GaFeSbO₆ in No. 15 was studied in r2SCAN+U and HSE06, where its high-frequency relative permittivity equals 7.26, its ionic dielectric constant equals 21.8, its index of refraction (n) equals 2.70, its linear birefringence equals 1.495, its normal-incidence reflectance below the band gap equals 0.210 and its electronic polarizability equals 15.6 Å³ per formula unit.
Within r2SCAN and r2SCAN+rVV10, CdHgS₂ in No. 156 is found to have a high-frequency relative permittivity of 7.25, an ionic dielectric constant of 6.32, an index of refraction (n) of 2.69, a linear birefringence of 0.068, a normal-incidence reflectance below the band gap of 0.210 and an electronic polarizability of 16.3 Å³ per formula unit.
Within r2SCAN+U+rVV10 and HSE06, Mn₂Rb₃Cl₇ in No. 139 is found to have a high-frequency relative permittivity of 2.79, an ionic dielectric constant of 4.95, an index of refraction (n) of 1.67, a linear birefringence of 0.022, a normal-incidence reflectance below the band gap of 0.063 and an electronic polarizability of 29.4 Å³ per formula unit.
HgCu₂I₄ in No. 111 was studied in hybrid DFT (HSE06), where its high-frequency relative permittivity equals 5.48, its index of refraction (n) equals 2.34, its linear birefringence equals 0.055, its normal-incidence reflectance below the band gap equals 0.161 and its electronic polarizability equals 32.5 Å³ per formula unit. Experimentally, HgCu2I4 (I-42m) has a refractive index of 2.168 (film, at 1064 nm).
WTmO₄Br in No. 2 was studied in hybrid DFT (HSE06), where its high-frequency relative permittivity equals 3.50, its index of refraction (n) equals 1.87, its linear birefringence equals 0.080, its normal-incidence reflectance below the band gap equals 0.092 and its electronic polarizability equals 13.2 Å³ per formula unit.
AgPd(BF4)F2 in P1 was studied in hybrid DFT (HSE06), where its high-frequency relative permittivity equals 2.46, its index of refraction (n) equals 1.57, its linear birefringence equals 0.147, its normal-incidence reflectance below the band gap equals 0.049 and its electronic polarizability equals 9.77 Å³ per formula unit.
Within hybrid DFT (HSE06), natisite-type TiLi₂GeO₅ is found to have a high-frequency relative permittivity of 3.31, an index of refraction (n) of 1.82, a linear birefringence of 0.056, a normal-incidence reflectance below the band gap of 0.085 and an electronic polarizability of 10.0 Å³ per formula unit.
Within r2SCAN and r2SCAN+rVV10, Mg3Si2O5(OH)4 in P31m is found to have a high-frequency relative permittivity of 2.45, an ionic dielectric constant of 2.86, an index of refraction (n) of 1.57, a linear birefringence of 0.006, a normal-incidence reflectance below the band gap of 0.049 and an electronic polarizability of 13.7 Å³ per formula unit. Experimentally, it has a size of the birefringence of 0.008 (lizardite, at 589 nm). Experimentally, Mg3Si2O5(OH)4 (chrysotile) has a refractive index of 1.55 (at 589 nm).
Within r2SCAN and r2SCAN+rVV10, Ag₂CaSiTe₄ in No. 121 (remark: has imaginary modes) is found to have a high-frequency relative permittivity of 7.46, an index of refraction (n) of 2.73, a linear birefringence of 0.007, a normal-incidence reflectance below the band gap of 0.215, an electronic polarizability of 42.1 Å³ per formula unit and a maximum polar LO phonon wavenumber of 361 1/cm.
Within PBEsol+U, BaCu2O3 in Cmmm is found to have a high-frequency relative permittivity of 7.79, an ionic dielectric constant of 6.97, an index of refraction (n) of 2.79, a linear birefringence of 1.602, a normal-incidence reflectance below the band gap of 0.223 and an electronic polarizability of 14.6 Å³ per formula unit.
Fe2Ti2O7 in C2/m was studied in hybrid DFT (HSE06), where its high-frequency relative permittivity equals 4.75, its index of refraction (n) equals 2.18, its linear birefringence equals 0.130, its normal-incidence reflectance below the band gap equals 0.138 and its electronic polarizability equals 17.9 Å³ per formula unit.
Within hybrid DFT (HSE06), AlSe in P-6m2 is found to have a high-frequency relative permittivity of 5.89, an index of refraction (n) of 2.43, a linear birefringence of 0.314, a normal-incidence reflectance below the band gap of 0.173 and an electronic polarizability of 7.39 Å³ per formula unit.
Within DFT (r2SCAN), Au3ScO6 in P-1 is found to have a high-frequency relative permittivity of 6.50, an ionic dielectric constant of 4.96, an index of refraction (n) of 2.55, a linear birefringence of 0.759, a normal-incidence reflectance below the band gap of 0.191 and an electronic polarizability of 20.8 Å³ per formula unit.
Ti₂Sr₃O₅F₄ in No. 139 was studied in DFT (r2SCAN) (remark: has imaginary modes), where its high-frequency relative permittivity equals 4.15, its index of refraction (n) equals 2.04, its linear birefringence equals 0.314, its normal-incidence reflectance below the band gap equals 0.117, its electronic polarizability equals 21.5 Å³ per formula unit and its maximum polar LO phonon wavenumber equals 824 1/cm.
Within r2SCAN and r2SCAN+rVV10, Ge2SeS in Pmc21 is found to have a high-frequency relative permittivity of 11.8, an ionic dielectric constant of 7.57, an index of refraction (n) of 3.44, a linear birefringence of 0.124, a normal-incidence reflectance below the band gap of 0.302 and an electronic polarizability of 16.7 Å³ per formula unit.
Within r2SCAN and HSE06, Au₂AgO₄ in No. 88 is found to have a high-frequency relative permittivity of 8.93, an ionic dielectric constant of 3.29, an index of refraction (n) of 2.99, a linear birefringence of 0.230, a normal-incidence reflectance below the band gap of 0.249 and an electronic polarizability of 15.7 Å³ per formula unit.